At the DFT-HSE06 level, Cd₃Hg₂S₃Te₂ (space group I4̄m2) (under uniaxial strain of +2.4% in the [001] direction) shows a calculated VBM–CBM gap of 0.6 eV.
According to AM05, Al3BiTe2 (space group I4/mmm) has a formation energy per atom of -0.1 eV atom⁻¹.
According to PBEsol+U, CuMnGaS₃ (space group P1) (spiral magnetic structure, 90° turn angle) has a net spin moment of 0.0 μ_B/atom.
According to r2SCAN+rVV10, W₂Ag (space group Fmmm) has a formation energy per atom of 0.5 eV atom⁻¹.
At the HSEsol level, NdPd₂Sn₂ (space group I4/mmm) (ε = -3% along [100], all other strain components zero) shows a calculated VBM–CBM gap of 0.0 eV.
According to DFT (LDA), TaWV₂S₈ (space group P3m1) has a net spin moment of 0.1 μ_B/atom.
According to DFT-r2SCAN, Ti₂S₃ (space group R3̄) (under uniaxial strain of -1.5% in the [112̄0] direction) has an a-axis length of 5.934 Å, a unit-cell edge length c of 17.41 Å, a crystal density of 3.634 g/cm³, a mean nearest-neighbour distance of 2.441 Å, a shortest S–neighbor distance in the first coordination shell of 2.434 Å and a distance from sulfur to the furthest atom in its first coordination sphere of 2.464 Å. In the lab, unstrained Ti2S3 (hexagonal) shows a density of 3.56 g/cm³.
According to DFT-HSE06, Ag₆SbNbS₈ (space group P4̄m2) has a crystal density of 3.715 g/cm³, a mean nearest-neighbour distance of 2.418 Å, an a-axis length of 8.941 Å, a unit-cell edge length c of 6.254 Å and a mean distance d_avg of the 4 nearest atoms from the Sb site of 2.338 Å.
According to DFT-HSE06, Hf₄CO (space group Imma) has an electronic DOS in a window of about ±0.4 eV centered on the Fermi energy of 0.464 states/eV per atom and a relative energy vs. the Cmmm polymorph of 77.56 meV atom⁻¹.
At the DFT-PBEsol level, rock-salt CdO shows a volume per atom of 13 Å³ per atom. In the lab, it shows a volume of 12.94 Å³/atom (diffraction).
According to rVV10, V₅Ir (space group Cmmm) (at p = 8 GPa) has an electronic DOS in a window of about ±0.2 eV centered on the Fermi energy of 0.795 states/eV per atom.
According to DFT-PBEsol, ZrTiO4 (space group Pmmm) (+1.2% uniaxial strain along [010]) has a calculated minimum vertical band gap of 1.921 eV. Experiment gives unstrained ZrTiO4 (alloy, Pbcn) a band gap of 3.65 eV (diffuse reflectance at room temperature).
At the DFT-PBEsol level, perovskite SrNbNO₂ shows an isotropic aggregate V_S of 4.467 km s⁻¹ and an elastic Debye temperature θ_D of 630.7 K.
According to BEEF-vdW, CdSn₅Te₆ (space group C2/m) ((001)-plane biaxial strain: +1%) has a strain energy per atom of 1.087 meV atom⁻¹ and a half-trace of the in-plane stress tensor (compression negative) of 0.536 GPa.
At the r2SCAN+rVV10 level, ordered CrBr₃.₅Cl₀.₅ (space group Cm) (using the Mo₂Br₇Cl cell parameters) shows a mean nearest-neighbour distance of 2.435 Å and a mean distance d_avg of the 7 nearest atoms from the Cr site of 2.590 Å.
At the LAK level, Pb₂CdSnS₄ (space group P4mm) ((001)-plane biaxial strain: +1.5%) shows a calculated minimum vertical band gap of 0.488 eV.
According to DFT-PBEsol, TiCr₂VC₂ (space group P6₃/mmc) has a formation energy per atom of -0.3 eV atom⁻¹.
According to OFR2, Pb2RuTaO6 (space group P4/mmm) (+2% biaxial strain in the (110) plane) has an electronic DOS in a window of about ±0.2 eV centered on the Fermi energy of 0.245 states/eV per atom, a spin polarisation in the vicinity of the Fermi level of -72.13 % and a largest local spin magnetic moment μ_spin of 0.752 μ_B.
At the HSE06+D3(BJ) level, C₁₆H₁₄IN₃O₂ (space group P1) (remark: doubtful) shows an electron effective mass m* of 5.16 m0.
According to DFT-r2SCAN, Sn4S3Te (space group Cmmm) (on the lattice of Pb4S3Te) has a mean nearest-neighbour distance of 3.012 Å and a mean distance d_avg of the 6 nearest atoms from the Sn site of 3.063 Å.
According to DFT-HSE06, low cristobalite (SiO₂) (under +3% shear between [001] and [110]) has an electron effective mass m* of 0.55 m0. In the lab, SiO2 (amorphous) shows an electron mass of 0.5 m_e (film, tunnelling effective mass, thermally grown thin oxide, Fowler-Nordheim tunnelling).
According to AM05, Ni₂B (space group I4/mcm) has a volume per atom of 8 Å³ per atom. As measured, it has a volume of 8.82 Å³/atom (diffraction).
At the PET-OMat-S (machine-learned potential) level, Ni₃Cu₃Ga₂ (space group Pmmm) shows a formation energy per atom of -0.2 eV atom⁻¹.
According to TASK, wurtzite GaAs (space group P6₃mc) (biaxially strained by +3% in the (112̄0) plane, cell otherwise fixed) has a reciprocal of the direction-averaged inverse hole effective mass of 0.135 m0. As measured, unstrained GaAs (zincblende, F-43m) has a hole mass of 0.48 m_e (298 K).
At the PBEsol+DMFT level, Cr₅Te₄ (space group I4/m) shows a long-time d-shell moment in the paramagnet (maximum over sites) of 0.470 μ_B, a largest instantaneous d-shell moment m_inst of 1.975 μ_B and a quasiparticle mass renormalization of 1.495.
At the BEEF-vdW level, Fe3Pd3Pt2 (space group Pmmm) shows an electronic DOS in a window of about ±0.2 eV centered on the Fermi energy of 0.754 states/eV per atom, a spin polarisation in the vicinity of the Fermi level of -53.55 % and a largest local spin magnetic moment μ_spin of 3.161 μ_B.
At the DFT-r2SCAN level, ordered Sn₀.₅Si₀.₅O₂ (space group P312) ((0001)-plane biaxial strain: +3%) shows an electron effective mass m* of 0.65 m0.
At the DFT-HSE06 level, CrO (space group P4₂/mmc) shows a net spin moment of 0.0 μ_B/atom.
According to r2SCAN+rVV10, C10O10Re2 (space group C2/c) has a mean distance d_avg of the 5 nearest atoms from the Re site of 1.977 Å.
According to DFT-r2SCAN, RuIrNi₂Al₄ (space group Pmm2) ((001)-plane biaxial strain: +2.25%) has a distance from iridium to the furthest atom in its first coordination sphere of 3.049 Å and an ε_⊥ (normal to the (001) plane) of -1.706 %.
At the HSE12 level, BaBiN₃ (space group Pm3̄m) (using the BaBiO₃ cell parameters) shows an electronic DOS in a window of about ±0.2 eV centered on the Fermi energy of 0.790 states/eV per atom, an elastic stiffness c11 of 218.9 GPa, an elastic stiffness c12 of 37.94 GPa and an elastic stiffness c44 of -56.85 GPa.
According to PET-OMat-S (machine-learned potential), BaCaMn₄Sb₄ (space group Pm) (remark: doubtful: it relaxed to a cell whose proportions differ from the given one's by over 8%) has a bulk modulus B_0 of 40 GPa.